Relaxed structures from a DFT study of Mo on Pb's site in PbZrO3 (Pbam)

They can include metastable forms and reference structures, such as a clean host or a free molecule. Learned potentials proposed many of the starting structures, and made any amorphous part.

A periodic cell (MoO48Pb15Zr16, charge +4), relaxed in r2SCAN with forces of up to 0.17 eV/Å left:
80
Lattice="-5.9157 0 8.2202 5.9157 0 8.2202 0 11.8259 0" pbc="T T T"
O 0 3.012 1.623
O -0.226 9.147 1.928
Zr -1.379 7.348 2.054
O 0.07 5.924 2.39
O 0.224 0.35 2.723
Mo 1.439 0.757 4.11
O -1.721 1.931 4.109
O 1.552 2.47 4.109
Pb -1.667 4.526 4.11
Pb 1.748 7.241 4.111
O -1.629 7.798 4.111
Pb -1.312 10.198 4.106
O 1.28 10.217 4.11
O 2.774 0.192 5.498
O 0.224 0.35 5.497
O 2.916 5.834 5.652
O -2.898 5.894 5.803
O 0.071 5.925 5.83
Zr -1.569 1.563 6.122
O -2.835 11.754 6.087
Zr -1.379 7.347 6.167
Zr 1.522 10.238 6.17
Zr -4.35 10.395 6.184
O -3.128 8.724 6.348
O -0.226 9.143 6.298
Zr 1.482 4.428 6.359
O 2.83 8.791 6.389
O 3.083 3.07 6.528
O -2.886 3.044 6.551
O -0.001 3.013 6.591
Pb -4.126 7.478 8.109
O 1.21 10.717 8.15
O -1.228 1.06 8.24
O 4.686 1.054 8.202
Pb -4.719 1.554 8.192
Pb 1.198 1.555 8.246
Pb -1.582 4.319 8.184
O -4.255 4.912 8.201
O 1.656 4.912 8.241
O -1.734 7.095 8.212
O 4.186 7.101 8.229
Pb 4.691 10.334 8.177
Pb 4.337 4.32 8.254
Pb 1.79 7.478 8.336
Pb -1.225 10.339 8.266
O -4.705 10.712 8.29
O 3.035 3.05 9.89
O -2.831 3.071 9.916
O 0.117 2.881 9.98
O -0.112 8.954 10.045
Zr -4.434 4.428 10.082
O 2.793 8.731 10.091
O -3.083 8.791 10.052
Zr -1.495 1.543 10.302
Zr 4.347 1.563 10.316
Zr 1.469 4.458 10.316
Zr -1.392 7.399 10.292
Zr -4.39 10.239 10.271
Zr 1.563 10.394 10.257
O 3.073 11.76 10.355
O -0.033 5.87 10.518
O 3.014 5.9 10.637
O -0.031 11.803 10.573
O -3.002 5.834 10.79
O -3.14 0.19 10.941
Pb 1.233 1.461 12.327
O -1.183 1.894 12.332
O 1.603 4.016 12.331
Pb -1.46 4.632 12.329
Pb 1.803 7.505 12.334
O -1.579 7.722 12.33
O 1.4 10.077 12.331
Pb -1.111 10.347 12.335
O -0.028 5.876 14.142
O -0.027 11.807 14.089
Zr 1.469 4.458 14.344
Zr -1.495 1.544 14.36
Zr -1.393 7.399 14.369
O -0.118 8.961 14.609
O 0.111 2.887 14.689

A periodic cell (MoO48Pb15Zr16, charge +2, atomic moments summing to 1.8 μB), relaxed in r2SCAN with forces of up to 0.31 eV/Å left:
80
Lattice="-5.9157 0 8.2202 5.9157 0 8.2202 0 11.8259 0" pbc="T T T"
O 0.001 3 1.633
O -0.277 9.148 1.944
Zr 1.443 4.418 2.043
Zr -1.401 7.394 2.033
O 0.069 5.969 2.307
O 0.356 0.477 2.7
O -1.381 1.861 4.113
O 1.448 3.483 4.066
Pb -1.769 4.613 4.116
Pb 1.746 7.386 4.096
O -1.66 7.753 4.111
O 1.33 9.985 4.106
Pb -1.17 10.198 4.139
Mo 0.586 1.713 4.25
O 0.224 0.29 5.605
O 2.953 5.799 5.66
O -2.906 5.86 5.818
O 0.027 5.907 5.902
Zr 4.394 1.461 6.149
Zr 1.571 10.38 6.125
O -2.824 11.688 6.081
O 3.104 11.707 6.051
O 0.146 2.783 6.212
Zr 1.471 4.419 6.168
Zr -1.406 7.38 6.188
Zr -4.387 10.361 6.194
Zr -1.624 1.46 6.262
O -0.265 9.109 6.287
O -3.187 8.668 6.37
O 2.712 8.69 6.378
O -2.878 3.006 6.491
O 3.083 2.991 6.514
O 4.766 1.019 8.231
O -1.143 1.109 8.211
Pb 1.248 1.536 8.24
Pb -4.689 1.579 8.218
Pb 4.231 4.341 8.224
Pb -1.769 4.399 8.239
O -4.165 4.835 8.241
O 1.649 4.755 8.174
O -1.779 7.067 8.232
O 4.149 7.106 8.208
Pb -4.183 7.475 8.209
Pb 1.746 7.452 8.248
Pb 4.652 10.303 8.178
O 1.166 10.666 8.182
Pb -1.248 10.315 8.293
O -4.769 10.645 8.268
O -2.855 3.003 9.909
O 3.039 2.977 9.939
O 0.133 2.861 10.011
O -3.197 8.717 10.063
O 2.728 8.671 10.065
O -0.195 9.006 10.091
Zr 4.362 1.48 10.2
Zr -1.53 1.486 10.3
Zr 1.428 4.45 10.269
Zr -1.444 7.398 10.294
Zr -4.334 10.408 10.324
Zr 1.559 10.373 10.258
O -2.742 11.664 10.35
O 3.122 11.702 10.35
O -0.046 5.89 10.487
O 0.118 0.058 10.62
O 3.013 5.859 10.591
O -2.942 5.811 10.743
Pb 1.173 1.447 12.309
O -1.281 1.809 12.333
O 1.57 4.078 12.33
Pb -1.535 4.581 12.324
Pb 1.801 7.494 12.329
O -1.649 7.752 12.326
O 1.408 10.007 12.328
Pb -1.13 10.376 12.313
O 0.108 0.053 14.021
O -0.054 5.889 14.164
Zr 1.42 4.464 14.372
Zr -1.451 7.401 14.365
O -0.196 8.993 14.553
O 0.116 2.89 14.722

A periodic cell (MoO48Pb15Zr16, atomic moments summing to 3.5 μB), relaxed in r2SCAN with forces of up to 0.11 eV/Å left:
80
Lattice="-5.9157 0 8.2202 5.9157 0 8.2202 0 11.8259 0" pbc="T T T"
O -0.029 8.814 1.709
O 0.266 2.699 1.98
Zr -1.403 7.386 2.044
O -0.089 5.773 2.202
O -0.242 11.547 2.185
O -1.418 1.398 4.099
Mo 0.448 2.419 4.091
O 1.757 4.03 4.095
Pb -1.826 4.614 4.062
O -1.61 7.664 4.103
O 1.26 10.036 4.101
Pb -1.17 10.511 4.131
Pb 1.809 7.416 4.167
O -2.954 5.883 5.777
O 2.944 5.913 5.772
O -0.002 5.846 5.982
O -0.173 11.609 6.008
O 3.002 11.791 6.035
Zr 4.362 1.487 6.129
Zr 1.547 10.4 6.138
O -3.038 0.039 6.187
Zr -1.55 1.43 6.222
O 0.223 2.749 6.183
Zr 1.507 4.463 6.193
Zr -1.384 7.366 6.168
Zr -4.398 10.35 6.161
O -2.779 3.059 6.395
O -3.112 8.727 6.369
O 2.76 8.717 6.351
O 3.168 3.107 6.464
O -0.082 8.869 6.491
Pb -4.659 1.432 8.136
Pb -1.17 10.329 8.1
O -1.15 1.222 8.246
O 4.75 1.171 8.185
Pb -1.712 4.398 8.166
O -4.133 4.74 8.209
O 1.76 4.744 8.219
O -1.778 6.997 8.213
O 4.142 7.014 8.206
Pb -4.176 7.504 8.247
Pb 1.737 7.52 8.2
O -4.727 10.675 8.203
O 1.211 10.696 8.217
Pb 1.281 1.438 8.298
Pb 4.209 4.387 8.254
Pb 4.723 10.317 8.34
O 3.197 3.108 10.044
O -2.663 3.192 10.032
O -3.083 8.785 10.013
O 2.879 8.81 10.007
O -0.072 8.894 9.972
O 0.286 2.718 10.113
Zr 4.36 1.414 10.204
Zr -4.431 4.482 10.225
O -3.03 0.061 10.334
O 2.77 0.136 10.255
Zr -1.574 1.461 10.29
Zr 1.405 4.441 10.27
Zr -1.423 7.403 10.264
Zr 1.501 10.334 10.278
Zr -4.38 10.383 10.29
O -0.119 5.791 10.406
O 2.909 5.92 10.645
O -3.035 5.963 10.644
O -0.088 11.754 10.652
Pb 1.169 1.495 12.247
Pb -1.71 4.459 12.231
O -1.308 1.857 12.319
O 1.598 4.076 12.321
O -1.625 7.725 12.317
O 1.359 9.998 12.322
Pb 1.82 7.423 12.409
Pb -1.175 10.393 12.415
O -0.018 11.802 13.994
O 0.003 5.897 14.229
Zr 1.413 4.414 14.367
Zr -1.405 7.375 14.387
O 0.195 2.794 14.601
O -0.154 8.97 14.586

A periodic cell (MoO48Pb15Zr16, charge -2, atomic moments summing to 1.8 μB), relaxed in r2SCAN with forces of up to 0.11 eV/Å left:
80
Lattice="-5.9157 0 8.2202 5.9157 0 8.2202 0 11.8259 0" pbc="T T T"
O -0.042 8.823 1.782
O 0.282 2.683 1.931
Zr 1.465 4.424 2.084
Zr -1.409 7.39 2.065
O -0.225 11.559 2.156
O -0.126 5.765 2.303
O -1.48 1.272 4.104
Mo 0.306 2.535 4.106
O 1.822 4.008 4.107
Pb -1.573 4.606 4.12
Pb 1.858 7.416 4.083
O -1.737 7.729 4.106
O 1.265 10.08 4.108
Pb -1.181 10.551 4.101
O 2.861 5.97 5.808
O -0.143 5.755 5.922
O -3.242 6.178 6.035
O 2.922 0.038 6.055
Zr 4.356 1.464 6.141
Zr 1.462 4.428 6.128
Zr -1.411 7.398 6.147
Zr 1.558 10.368 6.144
O -0.241 11.55 6.058
O -3.104 0.141 6.233
Zr -1.486 1.506 6.164
Zr -4.381 10.377 6.168
O 0.286 2.676 6.284
O -2.711 3.178 6.309
O 3.226 3.152 6.409
O -0.031 8.814 6.437
O 2.862 8.794 6.367
O -2.949 8.925 6.495
Pb -1.213 10.404 8
Pb -4.622 1.448 8.131
Pb -4.146 7.442 8.085
O 4.758 1.189 8.172
Pb 4.189 4.434 8.18
O -4.188 4.698 8.25
O 1.733 4.7 8.181
O -1.734 7.024 8.21
O 4.18 7.018 8.222
O -4.716 10.68 8.222
O 1.193 10.679 8.209
O -1.164 1.185 8.256
Pb 1.29 1.445 8.294
Pb -1.727 4.431 8.253
Pb 1.783 7.434 8.323
Pb 4.706 10.408 8.439
O 2.95 8.903 9.941
O -2.703 3.141 10.014
O 0.262 2.743 10.066
O 3.192 3.162 10.12
O -3.068 8.781 10.096
O -0.015 8.856 10.097
O 2.841 0.115 10.187
Zr -1.421 7.403 10.243
Zr -1.553 1.474 10.289
Zr 4.43 1.508 10.265
Zr 1.433 4.452 10.275
O -0.176 5.752 10.341
Zr -4.355 10.372 10.288
Zr 1.543 10.375 10.257
O -2.961 0.014 10.393
O 2.695 6.155 10.404
O -3.043 5.961 10.628
O -0.046 11.771 10.678
Pb 1.152 1.56 12.341
O -1.267 1.882 12.327
O 1.39 4.2 12.327
Pb -1.644 4.509 12.339
Pb 1.768 7.374 12.317
O -1.612 7.653 12.328
O 1.452 10.021 12.324
Pb -1.13 10.393 12.292
O -0.065 11.756 13.97
O -0.196 5.734 14.314
Zr 1.43 4.457 14.377
Zr -1.424 7.41 14.403
O 0.279 2.728 14.572
O 0.021 8.819 14.577

A periodic cell (MoO48Pb15Zr16, charge -4), relaxed in r2SCAN with forces of up to 0.40 eV/Å left:
80
Lattice="-5.9157 0 8.2202 5.9157 0 8.2202 0 11.8259 0" pbc="T T T"
O -0.093 8.883 1.786
O 0.361 2.602 1.863
Zr -1.471 1.565 2.081
O 0.024 5.943 2.139
Zr -1.407 7.396 2.063
O -0.215 11.571 2.129
Zr 1.406 4.416 2.152
O -1.405 1.146 4.105
Mo 0.267 2.593 4.103
O 1.982 3.932 4.106
Pb -1.456 4.472 4.119
Pb 1.887 7.458 4.087
O -1.742 7.727 4.105
O 1.254 10.123 4.108
Pb -1.206 10.574 4.103
O 2.927 5.917 5.775
O 2.916 0.033 6.09
Zr -1.472 1.559 6.131
Zr 1.403 4.416 6.059
O 0.004 5.928 6.092
O -3.253 6.197 6.071
Zr -1.413 7.398 6.145
Zr 1.541 10.367 6.148
O -0.236 11.556 6.085
O -3.07 0.109 6.164
Zr 4.346 1.46 6.158
Zr -4.364 10.368 6.178
O 2.814 8.76 6.264
O 0.371 2.592 6.35
O 3.212 3.134 6.439
O -0.08 8.866 6.438
O -2.822 3.094 6.466
O -2.961 8.929 6.465
Pb -1.233 10.432 7.948
Pb -4.599 1.483 8.134
Pb 4.143 4.424 8.12
Pb -4.191 7.334 8.085
O -1.173 1.197 8.249
O 4.752 1.201 8.179
O 1.738 4.736 8.157
O -1.788 7.076 8.222
O 4.131 7.066 8.209
O -4.704 10.669 8.214
O 1.204 10.658 8.219
Pb 1.297 1.474 8.297
Pb -1.774 4.41 8.319
O -4.189 4.741 8.271
Pb 1.739 7.319 8.323
Pb 4.683 10.457 8.495
O 0.193 2.805 10.045
O -2.732 3.11 9.974
O 3.074 3.072 9.973
O 2.92 8.884 9.978
O -0.08 8.918 10.15
O 2.896 0.063 10.242
Zr -1.429 7.398 10.238
O -3.118 8.748 10.191
Zr 1.561 10.368 10.246
Zr -1.562 1.47 10.275
Zr 1.433 4.434 10.269
O -0.114 5.82 10.262
Zr -4.372 10.372 10.285
O -2.963 0.005 10.365
O 2.704 6.152 10.365
O -2.972 5.907 10.66
O -0.013 11.819 10.69
O -1.289 1.87 12.326
O 1.386 4.253 12.327
Pb -1.645 4.498 12.348
Pb 1.792 7.345 12.304
O -1.584 7.651 12.327
O 1.405 10.026 12.323
Pb -1.071 10.294 12.278
Pb 1.111 1.482 12.36
O -0.036 11.802 13.953
Zr 1.433 4.444 14.383
O -0.152 5.782 14.393
Zr -1.428 7.41 14.407
O -0.026 8.867 14.529
O 0.229 2.774 14.577

A periodic cell (MoO48Pb15Zr16, charge -3, atomic moments summing to 0.9 μB), relaxed in r2SCAN with forces of up to 0.38 eV/Å left:
80
Lattice="-5.9157 0 8.2202 5.9157 0 8.2202 0 11.8259 0" pbc="T T T"
O 0.356 2.581 1.849
O -0.061 8.842 1.772
Zr 1.4 4.394 2.121
Zr -1.417 7.401 2.069
O -0.227 11.55 2.154
O -0.074 5.847 2.264
O -1.462 1.282 4.085
Mo 0.287 2.569 4.106
O 1.855 4.005 4.125
Pb -1.502 4.525 4.129
Pb 1.86 7.398 4.082
O -1.758 7.742 4.107
O 1.264 10.087 4.104
Pb -1.215 10.572 4.102
O 2.877 5.952 5.805
O -0.102 5.809 5.942
O -0.237 11.556 6.048
O 2.918 0.039 6.053
Zr 4.352 1.465 6.144
Zr -1.452 1.56 6.141
Zr 1.43 4.412 6.127
O -3.256 6.188 6.056
Zr -1.419 7.403 6.146
Zr 1.55 10.368 6.135
O -3.055 0.112 6.172
Zr -4.36 10.385 6.166
O 2.85 8.789 6.343
O 0.386 2.6 6.365
O -2.768 3.139 6.395
O 3.235 3.159 6.416
O -0.052 8.832 6.436
O -2.957 8.921 6.498
Pb -1.227 10.439 7.96
Pb -4.589 1.471 8.114
Pb 4.175 4.444 8.144
Pb -4.167 7.423 8.094
O 4.753 1.18 8.161
O 1.734 4.713 8.183
O -1.745 7.034 8.215
O 4.169 7.027 8.218
O -4.703 10.678 8.215
O 1.197 10.676 8.209
O -1.165 1.198 8.254
Pb 1.306 1.459 8.304
Pb -1.77 4.434 8.311
O -4.213 4.703 8.266
Pb 1.767 7.419 8.329
Pb 4.699 10.42 8.456
O 2.942 8.904 9.929
O -2.713 3.136 10.023
O 0.245 2.76 10.079
O 3.16 3.134 10.068
O -3.084 8.769 10.116
O -0.023 8.858 10.113
O 2.877 0.082 10.225
Zr -1.425 7.403 10.243
Zr -1.557 1.473 10.279
Zr 4.448 1.527 10.251
Zr 1.435 4.453 10.278
O -0.167 5.763 10.327
Zr -4.363 10.371 10.29
Zr 1.551 10.377 10.252
O -2.966 0.014 10.387
O 2.679 6.174 10.389
O -3.03 5.933 10.639
O -0.041 11.776 10.682
Pb 1.142 1.559 12.343
O -1.272 1.867 12.324
O 1.401 4.207 12.333
Pb -1.658 4.509 12.341
Pb 1.756 7.373 12.322
O -1.616 7.653 12.328
O 1.432 10.01 12.321
Pb -1.105 10.363 12.294
O -0.055 11.763 13.961
O -0.19 5.746 14.334
Zr 1.427 4.458 14.39
Zr -1.425 7.415 14.405
O 0.259 2.741 14.561
O 0.013 8.83 14.559

A periodic cell (MoO48Pb15Zr16, charge -1, atomic moments summing to 2.7 μB), relaxed in r2SCAN with forces of up to 0.17 eV/Å left:
80
Lattice="-5.9157 0 8.2202 5.9157 0 8.2202 0 11.8259 0" pbc="T T T"
O -0.029 8.796 1.734
O 0.312 2.642 1.98
Zr -1.414 7.376 2.062
O -0.261 11.526 2.123
O -0.144 5.728 2.28
O -1.358 1.284 4.102
Mo 0.403 2.464 4.098
O 1.823 3.984 4.1
Pb -1.549 4.533 4.097
Pb 1.861 7.45 4.128
O -1.725 7.698 4.101
O 1.246 10.088 4.099
Pb -1.179 10.541 4.106
O 2.853 5.969 5.809
O -0.131 5.739 5.906
O 2.935 0.032 6.04
O -3.219 6.144 6.023
Zr 4.362 1.476 6.135
Zr -1.414 7.371 6.139
Zr 1.56 10.379 6.144
O -0.245 11.538 6.085
O -3.1 0.125 6.179
Zr -1.553 1.452 6.21
O 0.3 2.652 6.214
Zr 1.496 4.459 6.163
Zr -4.389 10.354 6.156
O -2.712 3.145 6.276
O 2.849 8.783 6.316
O 3.231 3.158 6.411
O -0.039 8.804 6.467
O -2.956 8.905 6.493
Pb -1.199 10.308 8.002
Pb -4.146 7.449 8.092
O 4.732 1.226 8.189
O -1.175 1.258 8.238
Pb -4.651 1.44 8.165
Pb -1.682 4.425 8.238
Pb 4.235 4.419 8.175
O -4.171 4.646 8.241
O 1.723 4.654 8.185
O -1.734 7 8.21
O 4.176 7.015 8.214
O -4.705 10.687 8.204
O 1.228 10.687 8.219
Pb 1.272 1.448 8.251
Pb 1.764 7.457 8.331
Pb 4.718 10.305 8.404
O 2.968 8.918 9.939
O -2.647 3.19 10.048
O 0.016 8.811 10.026
O 0.297 2.7 10.096
O 3.218 3.157 10.14
O -3.049 8.797 10.076
Zr 4.363 1.446 10.212
Zr -1.421 7.394 10.249
O 2.781 0.154 10.272
Zr -1.566 1.463 10.284
Zr 1.434 4.44 10.278
Zr -4.426 4.464 10.258
O -0.203 5.711 10.317
Zr 1.519 10.348 10.268
Zr -4.361 10.368 10.276
O -3.014 0.055 10.357
O 2.682 6.155 10.399
O -3.073 5.977 10.622
O -0.087 11.741 10.679
Pb 1.155 1.541 12.273
O -1.277 1.874 12.32
O 1.378 4.2 12.321
Pb -1.639 4.441 12.278
Pb 1.765 7.338 12.33
O -1.602 7.659 12.321
O 1.398 9.986 12.323
Pb -1.163 10.385 12.353
O -0.071 11.748 13.976
O -0.172 5.74 14.338
Zr 1.429 4.429 14.362
Zr -1.412 7.383 14.397
O 0.256 2.733 14.586
O -0.005 8.835 14.602

A periodic cell (MoO48Pb15Zr16, charge +1, atomic moments summing to 0.9 μB), relaxed in r2SCAN with forces of up to 0.14 eV/Å left:
80
Lattice="-5.9157 0 8.2202 5.9157 0 8.2202 0 11.8259 0" pbc="T T T"
O 0.159 2.81 1.924
O -0.257 9.114 1.917
Zr -1.406 7.406 2.043
Zr 1.458 4.421 2.071
O 0.027 5.921 2.259
O 0.22 0.268 2.7
O -1.658 1.682 4.107
Mo 0.442 1.83 4.105
O 1.419 3.621 4.106
Pb -1.821 4.596 4.107
Pb 1.768 7.426 4.107
O -1.661 7.725 4.107
O 1.375 9.944 4.107
Pb -1.152 10.338 4.111
O 0.218 0.267 5.514
O 2.963 5.814 5.681
O -2.922 5.867 5.812
O 0.031 5.923 5.955
Zr 4.395 1.482 6.149
Zr 1.458 4.419 6.141
Zr 1.557 10.417 6.11
O 3.128 11.7 6.116
Zr -1.536 1.478 6.192
Zr -1.406 7.405 6.172
Zr -4.364 10.371 6.189
O -2.799 11.669 6.183
O 0.155 2.811 6.287
O -0.26 9.117 6.295
O -3.192 8.662 6.389
O 2.717 8.704 6.38
O -2.822 3.033 6.468
O 3.121 3.04 6.497
O -1.106 1.096 8.216
O 4.81 1.093 8.221
Pb -4.664 1.522 8.212
Pb 1.255 1.519 8.224
Pb -1.761 4.391 8.21
Pb 4.154 4.389 8.215
O -4.181 4.782 8.245
O 1.73 4.777 8.189
O -1.792 7.055 8.229
O 4.125 7.057 8.207
Pb -4.184 7.47 8.214
Pb 1.732 7.472 8.221
Pb 4.641 10.357 8.167
O 1.14 10.691 8.169
Pb -1.273 10.361 8.269
O -4.772 10.688 8.263
O -2.791 3.045 9.937
O 0.189 2.822 10.032
O 3.098 3.038 9.967
O 2.73 8.668 10.038
O -3.196 8.706 10.057
O -0.175 8.976 10.078
Zr 4.379 1.479 10.243
Zr 1.552 10.369 10.245
O 3.105 11.681 10.25
Zr -1.524 1.482 10.287
Zr 1.425 4.454 10.265
Zr -1.445 7.41 10.285
Zr -4.361 10.415 10.325
O -2.791 11.702 10.317
O -0.063 5.869 10.478
O 0.086 0.018 10.632
O 2.989 5.871 10.623
O -2.957 5.816 10.757
Pb 1.179 1.501 12.319
O -1.284 1.788 12.328
O 1.589 4.075 12.327
Pb -1.549 4.59 12.322
Pb 1.812 7.489 12.334
O -1.649 7.741 12.328
O 1.429 10.016 12.326
Pb -1.106 10.412 12.332
O 0.092 0.022 14.023
O -0.054 5.877 14.177
Zr 1.427 4.453 14.387
Zr -1.444 7.408 14.37
O 0.181 2.831 14.634
O -0.179 8.981 14.573

A periodic cell (MoO48Pb15Zr16, charge +1, atomic moments summing to 2.7 μB), relaxed in r2SCAN with forces of up to 0.15 eV/Å left:
80
Lattice="-5.9157 0 8.2202 5.9157 0 8.2202 0 11.8259 0" pbc="T T T"
O -0.265 9.123 1.926
Zr 1.464 4.438 2.092
Zr -1.402 7.391 2.05
O 0.062 2.918 2.261
O 0.084 5.975 2.269
O 0.233 0.284 2.568
O -1.571 1.542 4.106
Mo 0.492 1.839 4.106
O 1.835 3.769 4.107
Pb -1.817 4.531 4.102
Pb 1.783 7.479 4.107
O -1.662 7.739 4.108
O 1.352 9.986 4.107
Pb -1.115 10.329 4.107
O 0.235 0.286 5.648
O 3.002 5.842 5.738
O -2.876 5.836 5.841
O 0.056 2.921 5.948
O 0.088 5.979 5.943
Zr 1.463 4.436 6.122
Zr 1.535 10.425 6.132
Zr -1.572 1.433 6.223
Zr 4.384 1.47 6.152
Zr -1.4 7.391 6.165
Zr -4.403 10.329 6.177
O -2.894 11.726 6.22
O 3.134 11.688 6.195
O -0.265 9.124 6.291
O -3.205 8.659 6.369
O 2.714 8.718 6.372
O -2.844 2.995 6.477
O 3.127 3.04 6.507
Pb -4.646 1.419 8.14
O -1.081 1.162 8.205
O 4.833 1.158 8.229
Pb -1.788 4.374 8.195
Pb 4.124 4.372 8.235
O 1.74 4.755 8.178
O -1.781 7.091 8.22
O 4.138 7.094 8.214
Pb -4.179 7.436 8.229
Pb 1.737 7.436 8.208
Pb 4.609 10.289 8.152
O -4.795 10.7 8.239
O 1.12 10.704 8.193
Pb 1.277 1.418 8.295
O -4.173 4.758 8.255
Pb -1.305 10.29 8.284
O -2.783 3.047 9.928
O 3.079 3.001 9.96
O 0.18 2.825 10.076
O -3.198 8.72 10.065
O 2.717 8.666 10.059
O -0.218 9.022 10.068
Zr 4.342 1.434 10.21
O -2.785 11.692 10.237
O 3.012 11.734 10.215
Zr -1.532 1.47 10.282
Zr 1.411 4.451 10.27
Zr -1.435 7.371 10.289
Zr 1.512 10.326 10.258
Zr -4.381 10.425 10.301
O 0.028 5.946 10.388
O 0.086 0.043 10.625
O 3.034 5.842 10.595
O -2.92 5.847 10.699
Pb 1.155 1.493 12.32
O -1.344 1.785 12.328
O 1.632 4.102 12.327
Pb -1.744 4.409 12.322
Pb 1.817 7.435 12.335
O -1.62 7.781 12.328
O 1.369 9.989 12.327
Pb -1.145 10.369 12.332
O 0.092 0.047 14.029
O 0.038 5.957 14.266
Zr 1.412 4.449 14.381
Zr -1.435 7.371 14.366
O 0.171 2.833 14.588
O -0.224 9.029 14.581

A periodic cell (MoO48Pb15Zr16, charge +3, atomic moments summing to 0.9 μB), relaxed in r2SCAN with forces of up to 0.12 eV/Å left:
80
Lattice="-5.9157 0 8.2202 5.9157 0 8.2202 0 11.8259 0" pbc="T T T"
O 0.008 3.006 1.605
O -0.222 9.136 1.922
Zr -1.375 7.346 2.067
O 0.077 5.922 2.377
O 0.183 0.286 2.651
Mo 1.466 0.815 4.109
O -1.701 1.927 4.109
O 1.524 2.53 4.104
Pb -1.698 4.493 4.109
Pb 1.755 7.26 4.111
O -1.625 7.781 4.111
O 1.31 10.231 4.11
Pb -1.264 10.27 4.107
O 2.782 0.186 5.584
O 0.184 0.287 5.567
O 2.917 5.838 5.649
O -2.899 5.892 5.808
O 0.08 5.925 5.84
Zr -1.532 1.521 6.115
Zr 4.398 1.518 6.14
O -2.851 11.755 6.071
Zr -1.375 7.347 6.154
Zr 1.516 10.283 6.173
Zr -4.354 10.382 6.171
O -0.222 9.135 6.302
Zr 1.485 4.421 6.352
O -3.132 8.716 6.355
O 2.829 8.801 6.388
O -2.86 3.049 6.533
O 3.091 3.075 6.534
O 0.007 3.009 6.605
Pb -4.12 7.485 8.126
O 4.684 1.047 8.195
O -1.228 1.053 8.245
Pb -4.725 1.528 8.191
Pb 1.192 1.528 8.245
Pb -1.579 4.298 8.165
O -4.253 4.905 8.205
O 1.656 4.905 8.236
O -1.733 7.105 8.212
O 4.187 7.111 8.229
Pb 4.689 10.303 8.182
O 1.203 10.697 8.176
Pb 4.342 4.299 8.271
Pb 1.796 7.488 8.317
Pb -1.224 10.31 8.26
O -4.712 10.692 8.263
O -2.823 3.074 9.906
O 3.061 3.056 9.907
O 0.123 2.873 9.989
O -0.121 8.95 10.044
Zr -4.43 4.419 10.089
O 2.789 8.723 10.084
O -3.086 8.8 10.052
Zr -1.517 1.518 10.301
Zr 4.383 1.521 10.322
Zr 1.472 4.441 10.303
Zr -1.398 7.392 10.29
Zr -4.398 10.282 10.268
Zr 1.56 10.382 10.269
O 3.058 11.761 10.371
O -0.03 5.869 10.53
O 3.011 5.899 10.632
O -0.027 11.802 10.589
O -3.001 5.835 10.795
O -3.133 0.184 10.854
Pb 1.216 1.454 12.327
O -1.201 1.89 12.33
O 1.616 4.024 12.331
Pb -1.45 4.629 12.329
Pb 1.814 7.478 12.333
O -1.586 7.724 12.33
O 1.379 10.05 12.33
Pb -1.136 10.349 12.335
O -0.025 5.875 14.131
O -0.022 11.808 14.072
Zr 1.471 4.441 14.357
Zr -1.399 7.392 14.37
O -0.127 8.957 14.608
O 0.115 2.882 14.68

A periodic cell (MoO48Pb15Zr16, charge -4), relaxed in r2SCAN with forces of up to 0.12 eV/Å left:
80
Lattice="-5.9157 0 8.2202 5.9157 0 8.2202 0 11.8259 0" pbc="T T T"
O 0.058 8.854 1.732
O -0.23 11.648 1.758
Zr -1.39 1.431 2.037
O 0.051 2.906 1.978
O 0.034 5.934 2.009
Zr 1.423 4.352 2.059
Zr -1.437 7.315 2.071
Mo 2.666 0.282 4.111
O -1.651 1.541 4.11
Pb -1.858 4.228 4.111
O 1.671 4.61 4.111
Pb 1.833 7.12 4.113
O -1.323 7.744 4.11
Pb -1.579 10.11 4.108
O 1.029 10.561 4.111
O -3.028 6.063 5.846
O -3.156 0.272 6.144
Zr 4.406 1.381 6.127
O -2.811 3.172 6.072
O 2.814 6.112 6.131
Zr -1.438 7.317 6.15
O -2.727 9.131 6.141
Zr 1.564 10.395 6.115
Zr -1.388 1.433 6.181
O 0.048 2.912 6.241
O 3.19 3.281 6.176
Zr 1.425 4.354 6.163
O 0.04 5.94 6.21
O 2.903 8.856 6.248
O 2.556 0.413 6.257
O 0.055 8.858 6.492
O -0.225 11.654 6.471
Pb 1.658 7.353 7.859
Pb -1.35 10.085 7.988
Pb -4.357 1.177 8.073
Pb 4.209 4.105 8.149
O -1.777 1.702 8.216
O 4.143 1.7 8.222
O -4.166 4.572 8.221
O 1.75 4.575 8.22
O -1.722 7.382 8.197
O 4.195 7.386 8.244
O -4.24 10.572 8.181
Pb -1.708 4.108 8.291
O 1.684 10.57 8.261
Pb 1.552 1.173 8.368
Pb 4.568 10.083 8.454
Pb -4.259 7.353 8.584
O 0.102 8.789 9.983
O -0.036 11.824 10.129
O -3.359 0.415 10.184
O 0.03 2.909 10.16
Zr 1.387 4.361 10.223
O -3.009 8.86 10.192
O 2.756 0.273 10.299
Zr -1.509 1.383 10.312
O -2.724 3.282 10.264
O -0.028 5.882 10.343
O -3.106 6.114 10.311
Zr -1.392 7.384 10.261
O 3.189 9.132 10.301
Zr 1.439 10.276 10.268
Zr -4.351 10.396 10.328
O 3.106 3.174 10.366
O 2.885 6.065 10.595
Pb 1.796 1.19 12.332
O -1.691 1.868 12.329
Pb -1.718 4.226 12.33
O 1.529 4.5 12.33
Pb 1.525 6.94 12.331
O -1.643 7.361 12.33
Pb -1.411 10.329 12.334
O 1.739 10.588 12.33
O -0.029 5.879 14.317
Zr 1.386 4.36 14.437
Zr -1.391 7.385 14.399
Zr 1.439 10.275 14.394
O 0.029 2.908 14.5
O -0.035 11.822 14.523
O 0.108 8.783 14.682
